Simulation summary

With r2SCAN+rVV10, we obtain for triclinic C14H30N8O4Pt [P-1] a ratio of bulk modulus to shear modulus of 2.21, a longitudinal speed of sound of 3.72 km/s, a shear sound velocity of 1.98 km/s, a mean sound speed of 2.21 km/s, a θ_Debye of 330 K and a minimum lattice thermal conductivity of 1.1 W m⁻¹ K⁻¹. Calculations on TiTaNb3 [C2/m] with DFT-r2SCAN (remark: metallic, and in good metals electrons carry most of the heat) yield a ratio of bulk modulus to shear modulus of 4.16, a longitudinal speed of sound of 4.83 km/s, a shear sound velocity of 2.06 km/s, a mean sound speed of 2.33 km/s, a θ_Debye of 265 K and a minimum lattice thermal conductivity of 0.73 W m⁻¹ K⁻¹. Calculations on tetragonal BaAg2In6 [P4/mmm] with DFT-r2SCAN (remark: metallic, and in good metals electrons carry most of the heat) yield a ratio of bulk modulus to shear modulus of 3.28, a longitudinal speed of sound of 3.01 km/s, a shear sound velocity of 1.40 km/s, a mean sound speed of 1.58 km/s, a θ_Debye of 157 K and a minimum lattice thermal conductivity of 0.36 W m⁻¹ K⁻¹. Calculations on monoclinic La5Se6 [C2/m] with r2SCAN+rVV10 (remark: metallic, and in good metals electrons carry most of the heat) yield a ratio of bulk modulus to shear modulus of 1.91, a longitudinal speed of sound of 4.10 km/s, a shear sound velocity of 2.28 km/s, a mean sound speed of 2.54 km/s, a θ_Debye of 242 K and a minimum lattice thermal conductivity of 0.50 W m⁻¹ K⁻¹. Calculations on orthorhombic Y3Zn2Al9 [Immm] with DFT-r2SCAN (remark: metallic, and in good metals electrons carry most of the heat) yield a ratio of bulk modulus to shear modulus of 1.59, a longitudinal speed of sound of 6.13 km/s, a shear sound velocity of 3.58 km/s, a mean sound speed of 3.97 km/s, a θ_Debye of 444 K and a minimum lattice thermal conductivity of 1.0 W m⁻¹ K⁻¹. Calculations on Ni3(BO3)2 kotoite with r2SCAN+U yield a ratio of bulk modulus to shear modulus of 2.03, a longitudinal speed of sound of 7.57 km/s, a shear sound velocity of 4.13 km/s, a mean sound speed of 4.60 km/s, a θ_Debye of 656 K and a minimum lattice thermal conductivity of 2.0 W m⁻¹ K⁻¹. Calculations on ScGa3Al2 [Cmmm] with DFT-r2SCAN (remark: metallic, and in good metals electrons carry most of the heat) yield a ratio of bulk modulus to shear modulus of 2.50, a longitudinal speed of sound of 4.99 km/s, a shear sound velocity of 2.55 km/s, a mean sound speed of 2.85 km/s, a θ_Debye of 331 K and a minimum lattice thermal conductivity of 0.85 W m⁻¹ K⁻¹. Calculations on orthorhombic Ti3Ta [Imm2] with DFT-r2SCAN (remark: metallic, and in good metals electrons carry most of the heat) yield a ratio of bulk modulus to shear modulus of 3.24, a longitudinal speed of sound of 4.84 km/s, a shear sound velocity of 2.26 km/s, a mean sound speed of 2.55 km/s, a θ_Debye of 292 K and a minimum lattice thermal conductivity of 0.77 W m⁻¹ K⁻¹. With DFT-r2SCAN, we obtain for tetragonal La2ScAlO [P4/mmm] (remark: metallic, and in good metals electrons carry most of the heat) a ratio of bulk modulus to shear modulus of 2.00, a longitudinal speed of sound of 4.79 km/s, a shear sound velocity of 2.63 km/s, a mean sound speed of 2.93 km/s, a θ_Debye of 307 K and a minimum lattice thermal conductivity of 0.69 W m⁻¹ K⁻¹. Calculations on tetragonal Sr2RuO4 [I4_1/acd] with DFT-r2SCAN yield a ratio of bulk modulus to shear modulus of 2.24, a longitudinal speed of sound of 6.27 km/s, a shear sound velocity of 3.32 km/s, a mean sound speed of 3.71 km/s, a θ_Debye of 462 K and a minimum lattice thermal conductivity of 1.3 W m⁻¹ K⁻¹. Experimentally, Sr2RuO4 (I4/mmm) has a Debye temperature of 465 K (300 K, from elastic constants by resonant ultrasound spectroscopy). Calculations on orthorhombic BaLaGa3O7 [Cmm2] with DFT-r2SCAN yield a ratio of bulk modulus to shear modulus of 2.36, a longitudinal speed of sound of 5.48 km/s, a shear sound velocity of 2.85 km/s, a mean sound speed of 3.19 km/s, a θ_Debye of 384 K and a minimum lattice thermal conductivity of 1.0 W m⁻¹ K⁻¹. With r2SCAN+U, we obtain for ludwigite-type MgFe2O2(BO3) a ratio of bulk modulus to shear modulus of 2.24, a longitudinal speed of sound of 8.03 km/s, a shear sound velocity of 4.25 km/s, a mean sound speed of 4.75 km/s, a θ_Debye of 662 K and a minimum lattice thermal conductivity of 2.0 W m⁻¹ K⁻¹. With DFT-r2SCAN, we obtain for tetragonal Zr4InGe7 [I-4m2] (remark: metallic, and in good metals electrons carry most of the heat) a ratio of bulk modulus to shear modulus of 1.53, a longitudinal speed of sound of 5.42 km/s, a shear sound velocity of 3.20 km/s, a mean sound speed of 3.55 km/s, a θ_Debye of 398 K and a minimum lattice thermal conductivity of 0.93 W m⁻¹ K⁻¹. Calculations on tetragonal CsGdTe4 [P4/nbm] with r2SCAN+rVV10 yield a ratio of bulk modulus to shear modulus of 1.70, a longitudinal speed of sound of 3.02 km/s, a shear sound velocity of 1.73 km/s, a mean sound speed of 1.92 km/s, a θ_Debye of 172 K and a minimum lattice thermal conductivity of 0.32 W m⁻¹ K⁻¹. Calculations on orthorhombic Sr5CaZn6 [Cmmm] with DFT-r2SCAN (remark: metallic, and in good metals electrons carry most of the heat) yield a ratio of bulk modulus to shear modulus of 1.57, a longitudinal speed of sound of 3.59 km/s, a shear sound velocity of 2.11 km/s, a mean sound speed of 2.34 km/s, a θ_Debye of 228 K and a minimum lattice thermal conductivity of 0.47 W m⁻¹ K⁻¹. Calculations on BaZnS2 [Pnma] with r2SCAN+rVV10 yield a ratio of bulk modulus to shear modulus of 2.28, a longitudinal speed of sound of 4.21 km/s, a shear sound velocity of 2.21 km/s, a mean sound speed of 2.47 km/s, a θ_Debye of 250 K and a minimum lattice thermal conductivity of 0.55 W m⁻¹ K⁻¹. With r2SCAN+U, we obtain for monoclinic ZnFeF5 [P2_1/c] a ratio of bulk modulus to shear modulus of 0.99, a longitudinal speed of sound of 3.94 km/s, a shear sound velocity of 2.59 km/s, a mean sound speed of 2.83 km/s, a θ_Debye of 363 K and a minimum lattice thermal conductivity of 0.94 W m⁻¹ K⁻¹. Calculations on orthorhombic Y2Fe2Rh2IrB4 [Fmmm] with DFT-r2SCAN (remark: metallic, and in good metals electrons carry most of the heat) yield a ratio of bulk modulus to shear modulus of 1.92, a longitudinal speed of sound of 6.34 km/s, a shear sound velocity of 3.51 km/s, a mean sound speed of 3.91 km/s, a θ_Debye of 501 K and a minimum lattice thermal conductivity of 1.4 W m⁻¹ K⁻¹. With DFT-r2SCAN, we obtain for tetragonal La2Au4AlGe3 [P-4m2] (remark: metallic, and in good metals electrons carry most of the heat) a ratio of bulk modulus to shear modulus of 2.55, a longitudinal speed of sound of 3.85 km/s, a shear sound velocity of 1.95 km/s, a mean sound speed of 2.19 km/s, a θ_Debye of 237 K and a minimum lattice thermal conductivity of 0.57 W m⁻¹ K⁻¹. Calculations on Na2Cu2TeO6 [C2/m] with DFT-r2SCAN yield a ratio of bulk modulus to shear modulus of 1.66, a longitudinal speed of sound of 5.35 km/s, a shear sound velocity of 3.09 km/s, a mean sound speed of 3.43 km/s, a θ_Debye of 443 K and a minimum lattice thermal conductivity of 1.2 W m⁻¹ K⁻¹. With DFT-r2SCAN, we obtain for monoclinic AsP3O9 [Cc] a ratio of bulk modulus to shear modulus of 1.34, a longitudinal speed of sound of 4.68 km/s, a shear sound velocity of 2.86 km/s, a mean sound speed of 3.16 km/s, a θ_Debye of 402 K and a minimum lattice thermal conductivity of 1.1 W m⁻¹ K⁻¹. With DFT-r2SCAN, we obtain for orthorhombic MgTiZnIn [Pmmm] (remark: metallic, and in good metals electrons carry most of the heat) a ratio of bulk modulus to shear modulus of 1.47, a longitudinal speed of sound of 5.12 km/s, a shear sound velocity of 3.06 km/s, a mean sound speed of 3.39 km/s, a θ_Debye of 384 K and a minimum lattice thermal conductivity of 0.91 W m⁻¹ K⁻¹. With DFT-r2SCAN, we obtain for KZrS2 [R-3m] (remark: metallic, and in good metals electrons carry most of the heat) a ratio of bulk modulus to shear modulus of 1.58, a longitudinal speed of sound of 5.61 km/s, a shear sound velocity of 3.29 km/s, a mean sound speed of 3.65 km/s, a θ_Debye of 385 K and a minimum lattice thermal conductivity of 0.85 W m⁻¹ K⁻¹. Calculations on Ca2Al3O5(OH)3 [Cmce] with DFT-r2SCAN yield a ratio of bulk modulus to shear modulus of 2.04, a longitudinal speed of sound of 7.50 km/s, a shear sound velocity of 4.08 km/s, a mean sound speed of 4.56 km/s, a θ_Debye of 610 K and a minimum lattice thermal conductivity of 1.8 W m⁻¹ K⁻¹. With DFT-r2SCAN, we obtain for tetragonal VCo4Ga3 [I4/mmm] (remark: metallic, and in good metals electrons carry most of the heat) a ratio of bulk modulus to shear modulus of 2.07, a longitudinal speed of sound of 5.92 km/s, a shear sound velocity of 3.21 km/s, a mean sound speed of 3.59 km/s, a θ_Debye of 470 K and a minimum lattice thermal conductivity of 1.3 W m⁻¹ K⁻¹. With DFT-r2SCAN, we obtain for orthorhombic NaAlF4 [Cmcm] a ratio of bulk modulus to shear modulus of 1.66, a longitudinal speed of sound of 6.74 km/s, a shear sound velocity of 3.89 km/s, a mean sound speed of 4.32 km/s, a θ_Debye of 565 K and a minimum lattice thermal conductivity of 1.6 W m⁻¹ K⁻¹. Calculations on monoclinic Mn2Zn6Ge [C2/m] with DFT-r2SCAN (remark: metallic, and in good metals electrons carry most of the heat) yield a ratio of bulk modulus to shear modulus of 1.85, a longitudinal speed of sound of 4.49 km/s, a shear sound velocity of 2.52 km/s, a mean sound speed of 2.80 km/s, a θ_Debye of 344 K and a minimum lattice thermal conductivity of 0.90 W m⁻¹ K⁻¹. With DFT-r2SCAN, we obtain for trigonal BaGeTeO6 [P-31c] a ratio of bulk modulus to shear modulus of 2.15, a longitudinal speed of sound of 5.62 km/s, a shear sound velocity of 3.01 km/s, a mean sound speed of 3.37 km/s, a θ_Debye of 409 K and a minimum lattice thermal conductivity of 1.1 W m⁻¹ K⁻¹. Calculations on hexagonal La3CrAl3Ge2 [P-62m] with DFT-r2SCAN (remark: metallic, and in good metals electrons carry most of the heat) yield a ratio of bulk modulus to shear modulus of 1.41, a longitudinal speed of sound of 4.96 km/s, a shear sound velocity of 3.00 km/s, a mean sound speed of 3.31 km/s, a θ_Debye of 348 K and a minimum lattice thermal conductivity of 0.76 W m⁻¹ K⁻¹. With r2SCAN+rVV10, we obtain for triclinic Na(H2SO4)3(HSO4) [P1] a ratio of bulk modulus to shear modulus of 1.84, a longitudinal speed of sound of 3.98 km/s, a shear sound velocity of 2.24 km/s, a mean sound speed of 2.49 km/s, a θ_Debye of 335 K and a minimum lattice thermal conductivity of 0.96 W m⁻¹ K⁻¹. With DFT-r2SCAN, we obtain for orthorhombic Sc2VC3 [Pbam] (remark: metallic, and in good metals electrons carry most of the heat) a ratio of bulk modulus to shear modulus of 1.49, a longitudinal speed of sound of 9.13 km/s, a shear sound velocity of 5.43 km/s, a mean sound speed of 6.02 km/s, a θ_Debye of 796 K and a minimum lattice thermal conductivity of 2.2 W m⁻¹ K⁻¹. With DFT-r2SCAN, we obtain for cubic YZrW4 [F-43m] (remark: metallic, and in good metals electrons carry most of the heat) a ratio of bulk modulus to shear modulus of 2.80, a longitudinal speed of sound of 4.69 km/s, a shear sound velocity of 2.31 km/s, a mean sound speed of 2.59 km/s, a θ_Debye of 288 K and a minimum lattice thermal conductivity of 0.72 W m⁻¹ K⁻¹.